Calculated properties

hcp Fe
functional: r2SCAN
volume: 10 Å³/atom
observed: Fe (Im-3m): volume = 11.84 Å³/atom (diffraction)

COS (No. 160), biaxially strained by +2% in the (101̄0) plane
functional: rev-vdW-DF2
volume: 22 Å³/atom

Mg₂Cd₈SeSTe₈ (No. 1), at a pressure of 6 GPa
functional: r2SCAN
volume: 30 Å³/atom

spinel Ni₂GeO₄, -1.5% [110] uniaxial strain
functional: PBEsol
volume: 10 Å³/atom

PtCo₄W (No. 216)
functional: r2SCAN
remark: doubtful
volume: 12 Å³/atom

Zn₂Ag₃CuSi₂S₈ (No. 1), +2% [010] uniaxial strain
functional: MACE-MPA-0+D3(BJ) (machine-learned potential)
volume: 20 Å³/atom

Al₂Co₂Y (No. 139)
functional: PBEsol
volume: 16 Å³/atom

La5ZnPb3 (P63/mcm), -0.8% biaxial strain in the (0001) plane
functional: PBEsol
volume: 30 Å³/atom

Ti₅Co₆Ta (No. 65), at a pressure of 10 GPa
functional: PBEsol
volume: 12 Å³/atom

B2 PdMn (No. 221), biaxially strained by -1.2% in the (001) plane
functional: PBEsol
remark: not the ground state
volume: 14 Å³/atom
observed: unstrained PdMn (Pm-3m): volume = 15.63 Å³/atom (diffraction)

AuScHg (No. 189)
functional: MACE-MPA-0 (machine-learned potential)
volume: 21 Å³/atom

C₁₄H₁₄Cl₂N₂OZn (No. 2)
functional: HSE06+D3
volume: 11 Å³/atom
observed: volume = 11.29 Å³/atom (293 K, diffraction)

In₂AuNi₂Cu (No. 65), +3% [001] uniaxial strain
functional: PBEsol
volume: 17 Å³/atom

MnFeSe2 (P-4m2), -1.5% uniaxial strain along [001]
functional: r2SCAN+D3(BJ)
volume: 18 Å³/atom

IrPbBaGe₂ (No. 107)
functional: r2SCAN+rVV10
volume: 23 Å³/atom

C₃H₅N₃O₈ (No. 36)
functional: HSE06+D3(BJ)
volume: 10 Å³/atom
observed: volume = 10.48 Å³/atom (293 K, diffraction)

ZnMgSr₄Sb₄ (No. 8)
functional: PBEsol
volume: 32 Å³/atom

C₂N₄O₄S₃ (No. 15), at a pressure of 3 GPa
functional: rVV10
volume: 13 Å³/atom
observed: C2N4O4S3 (C2/c) at ambient pressure: volume = 15.61 Å³/atom (293 K, diffraction)

WTiIr2O8 (Cmm2), -1% biaxial strain in the (100) plane
functional: PBEsol
volume: 11 Å³/atom

ScOI (No. 12), biaxially strained by -3% in the (100) plane
functional: rVV10
volume: 22 Å³/atom

MgLi₂SiTe₄ (No. 82)
functional: HSE12
volume: 30 Å³/atom

Lu4CO3 (Cmmm), -4.5% biaxial strain in the (001) plane
functional: r2SCAN
volume: 13 Å³/atom

SnSi₃O₈ (No. 71), -0.75% [100] uniaxial strain
functional: MACE-MPA-0 (machine-learned potential)
volume: 9 Å³/atom

ZnCsP (No. 187)
functional: PBEsol+D3(BJ)
volume: 26 Å³/atom

Zn₂BaAs₂ (No. 164), biaxially strained by -2% in the (0001) plane
functional: r2SCAN
volume: 23 Å³/atom
observed: unstrained Zn2BaAs2 (Pnma): volume = 23.19 Å³/atom (diffraction)

MnAl₄CuSe₈ (No. 160)
functional: PBEsol
volume: 21 Å³/atom

Pb₂STe (No. 160), biaxially strained by -0.5% in the (0001) plane
functional: SevenNet-l3i5 (machine-learned potential)
volume: 31 Å³/atom

PbHg2Te3 (P-3m1), at 2 GPa
functional: HSE06
volume: 29 Å³/atom

Cr₅RbS₈ (No. 12), biaxially strained by +1.5% in the (001) plane
functional: PET-OMat-S (machine-learned potential)
volume: 20 Å³/atom
observed: unstrained Cr5RbS8 (C2/m): volume = 18.40 Å³/atom (diffraction)

K₃NaAg₂SbBi (No. 44)
functional: r2SCAN
volume: 33 Å³/atom

AuRhMn₂Sb₂ (No. 115)
functional: r2SCAN
volume: 20 Å³/atom

ZnSnGePAs (P1), +1% biaxial strain in the (001) plane
functional: PET-OMAD-S (machine-learned potential)
volume: 22 Å³/atom